Calculated properties

compound	symmetry	case	measured	theory	remark	result
Co₂IrAg	Pmm2	-	-	MACE-MPA-0 (machine-learned potential)	-	atomic volume 13.9 A^3/atom
CaNi₂O₃	Immm	-	-	PBE+U	-	net magnetic moment μ 0.00 μ_B/atom
In₂GaAl₃P₆	P3m1	constrained to the In₂GaAl₃As₆ lattice	-	PET-OMat-S (machine-learned potential)	-	K0 39 GPa
copper indium diselenide (CuInSe₂)	R3m	-	CuInSe2 (I-42d): formation enthalpy = -200 kJ/mol, or -0.52 eV/atom	PET-OMat-S (machine-learned potential)	-	ΔEf -0.39 eV atom⁻¹
La₂Co₃	Cmce	+1.6% uniaxial strain parallel to [001]	-	PBEsol	-	net magnetic moment μ 0.35 μ_B/atom
ilmenite-type magnesium titanate	-	-	bulk modulus = 161 GPa (single crystal, high-pressure single-crystal X-ray diffraction)	r2SCAN+D3(BJ)	-	K0 184 GPa
VNbN₂	P6̄m2	(112̄0) biaxial strain, ε = +3%	-	PBE	-	atomic volume 10.1 A^3/atom
SrSi6N8	Imm2	-	-	PBE	doubtful: it includes the strain energy of another functional's geometry	ΔEf -1.03 eV atom⁻¹
CdHg2Te3	P3m1	-	-	PBEsol	-	mean distance to the closest neighbouring atom 2.821 angstrom; length of lattice vector a 4.614 angstrom; unit cell dimension c 11.28 angstrom; mean distance between the tellurium site and the 4 closest atoms 2.824 angstrom
HgZnI₄	-	two-dimensional crystal	-	HSE06	-	calculated minimum direct band gap 2.952 eV
CoNi₃Si₈	C2/m	-	-	PBE	-	length of lattice vector a 12.69 angstrom; lattice constant b 3.833 angstrom; unit cell dimension c 6.609 angstrom; density 4.828 g/cm^3; mean distance to the closest neighbouring atom 2.324 angstrom; β (conventional cell) 100.3 degrees
Sc₃C₂F	P3̄m1	P3̄m1-ordered, unlike-pair fraction 33%	-	r²SCAN	-	atomic volume 13.2 A^3/atom